## tetragonal Ta8N10H in P4, No. 75, no spin
r²SCAN results
average volume per atom: 10.7 Å3/atom

## rhombohedral K3Mn2O8 in R-3m, No. 166, (10-11) slab
r²SCAN results
specific surface energy: 0.28 J/m2

## Cu2NiO3 in Pmmn
r²SCAN results
heat of formation: -0.86 eV/atom

## delafossite LaCuO2 in R-3m, No. 166
HSE06 results
heat of formation: -2.43 eV/atom

## InAsTe2 in R-3m
r2SCAN+rVV10 results
heat of formation: -0.10 eV/atom

## tetragonal SrMnGe in P4/nmm, No. 129
r²SCAN results
maximum local magnetic moment: 4.03 Bohr magnetons
μ0M: 0.00 T
energy of the lowest non-ferromagnetic order relative to the ferromagnetic state: -279 meV per magnetic atom
experimental value: ordered moment = 3.29 μB (for Mn, at a low temperature, by neutron diffraction)

## rhombohedral Sc2MgC in R-3m, No. 166, no spin
r²SCAN results
average volume per atom: 19.3 Å3/atom

## monoclinic KLiZnO2 in C2/m, No. 12
r²SCAN results
ρ: 3.75 g cm⁻³
energy relative to competing phases: -29 meV per atom
cohesive energy Ec: 3.63 eV/atom

## Heusler Co2VSn
r²SCAN results
average volume per atom: 13.3 Å3/atom
experimental value: volume = 13.37 Å³/atom (diffraction)

## rhombohedral FeRh4Ge2 in R-3m, No. 166
r²SCAN results
maximum local magnetic moment: 3.33 Bohr magnetons
μ0M: 0.50 T
unsigned degree of spin polarisation at EF: 12 %
energy of the lowest non-ferromagnetic order relative to the ferromagnetic state: 9 meV per magnetic atom

## tetragonal RbK3Li12Si4O16 in I4/m, No. 87, (130) slab
r²SCAN results
ionization potential (IP): 3.95 eV

## AgCu2SbTe4 in I-42m, interstitial Se
r2SCAN+rVV10 results
excess volume of the cell with one added Se atom over the pristine cell: 25.0 Å³
change in total cell magnetisation on addition of one selenium atom: 0.00 Bohr magnetons

## tetragonal Mo2Pd3 in I4/mmm, No. 139, (001) slab
r²SCAN results
work function φ: 4.20 eV

## monoclinic La2GaGe2 in C2/m, No. 12
r2SCAN+rVV10 results
average volume per atom: 25.0 Å3/atom

## monoclinic Li4Fe3Cr3Nb2O16 in Cm, No. 8
r2SCAN+U results
shear modulus: 75 GPa
tensile modulus: 193 GPa

## orthorhombic CsSmCdSe3 in Cmcm, No. 63
r2SCAN+rVV10 results
interband spacing to the next-higher band at the electron band edge: 0.26 eV
smallest energy separation to the next band among states near the valence band maximum: 0.01 eV
hole effective mass in the lightest direction: 0.39 m0
hole effective mass in the heaviest direction: 2.74 m0
energy separation between the VBM and the opposite-spin valence band edge: 0.00 eV
separation ΔE between the top valence band and the next lower band at the hole band edge: 0.09 eV